Y3BCl3 in I4_132; r2SCAN+rVV10; D_calc: 4.03 g/cm³; decomposition energy (negative if stable): -56 meV/atom; cohesive energy (E_coh): 5.14 eV/atom; density of states at the Fermi energy: 0.30 per eV per atom
3R-CaSi2 in R-3m; DFT-r2SCAN; volume: 22 A^3/atom; vs observed: CaSi2 (P-3m1): volume 22.25 Å³/atom (diffraction)
KAu3In4 in P4/mmm; DFT-r2SCAN; calculated VBM–CBM gap: 0.0 eV
Dion–Jacobson RbCa2Nb3O10; DFT-HSE06; formation energy: -2.9 eV/atom
TlFe2Cl6 in P-31m; DFT-HSE06; calculated VBM–CBM gap: 1.4 eV
Ti4GaAlN2 in P-6m2, temperature: 300, mass of: Ga, mass: 27.0; Boltzmann equation in r2SCAN, with Ga's mass set to 27 (remark: without scattering by electrons; metallic, and in good metals electrons carry most of the heat; the lattice part leaves out scattering by electrons, so may be too high); orientation-averaged phonon thermal conductivity at 300 K from the Boltzmann transport equation using r²SCAN and a modified mass for one element: 28.01 W/(m K); r2SCAN Boltzmann-transport lattice thermal conductivity κl along the best-conducting direction at 300 K after mass substitution on one element: 32.55 W/(m K); lowest directional κL at 300 K (r2SCAN, phonon BTE, mass of one element altered): 18.92 W/(m K); κL,max/κL,min at 300 K (r²SCAN, BTE, mass of one element modified): 1.72; κ_lat (avg., isotopically pure, 300 K, r2SCAN-BTE, mass of one element modified): 30.25 W/(m K); κL along a at 300 K (BTE, r2SCAN, one element's mass modified): 32.55 W/(m K)
In5Bi2Te in Cm; Meep, on r2SCAN; polarization extinction ratio (PER) of the wire grid at 248 nm: 17.1 dB; wire grid polarizer transmission (248 nm): 48 %
Cs2Mg2Te3 in C2/m; an independent-particle absorption spectrum (r2SCAN+rVV10, shifted to HSE06's gap); calculated absorption onset offset E_onset − Eg: 0.73 eV; optical birefringence at 589 nm: 0.025; n(589 nm): 2.28
Ta3S4 in P6_3/m, (10-10) surface plane; r2SCAN+rVV10; surface energy: 1.0 J/m²
Mg2ZnSeS2 in Cmc2_1; DFT-r2SCAN; total magnetic moment per atom: 0.0 μB/atom
Pr3GaTe2 in C2/m, temperature: 300, mass of: Ga, mass: 200.0; Boltzmann equation in r2SCAN+rVV10, with Ga's mass set to 200; mean relative phonon linewidth at 300 K (BTE, r2SCAN, one element's mass changed): 0.50 %; share of κ_lat due to interband phonon tunnelling at 300 K (r2SCAN, Boltzmann equation, mass substitution on one element): 2.00 %; four-phonon scattering fraction for heat-carrying modes at 300 K from the Boltzmann transport equation with r2SCAN and an altered atomic mass for one element: 11.0 %; phonon MFP at 50% κL accumulation at 300 K from the r2SCAN BTE with the atomic mass of one element modified: 49.3 nm
K4TeO4 in P-1; DFT-HSE06; calculated VBM–CBM gap: 3.1 eV
tetragonal LaOF; Boltzmann equation in r2SCAN; coherence fraction κC/(κP + κC) at 300 K from r2SCAN BTE calculations: 3.24 %; lattice thermal conductivity anisotropy ratio κ_max/κ_min at 300 K (BTE, r2SCAN): 1.76; lattice thermal conductivity along the least conductive direction at 300 K (BTE, r2SCAN): 4.78 W/(m K); r2SCAN average phonon linewidth-to-frequency ratio at 300 K: 2.4 %; average κL at 300 K (BTE, r2SCAN): 7.19 W/(m K)
InGeTe3 in R-3, temperature: 390, grain: 20; r2SCAN+rVV10; κL along the highest-κ direction at 390 K (r2SCAN, BTE): 1.75 W/(m K); isotope-pure κph at T = 390 K, averaged over directions (BTE, r2SCAN): 1.36 W/(m K); fractional four-phonon contribution to the inverse lifetime of heat-carrying phonons at 390 K from Boltzmann transport theory at the r2SCAN level: 8.1 %; Λ at κ_cum/κL = 0.5 (r2SCAN phonon BTE, 390 K): 26.7 nm; κ_lat along the a axis at 390 K from the phonon Boltzmann equation in r2SCAN: 1.75 W/(m K); lattice contribution to the thermal conductivity along b at 390 K (Boltzmann transport, r2SCAN meta-GGA): 1.75 W/(m K)
2H-CuCrO2, gap: G0W0, wavelength: 193, period: 100, width: 30, height: 150; r2SCAN+U with the gap of VASP's G₀W₀@r2SCAN, with independent particles; thin-film refractive index (n) at λ = 193 nm: 2.01; k_film(193 nm): 1.38
Ni5O8 in R-3m; r2SCAN+U; total magnetic moment per atom: 0.0 μB/atom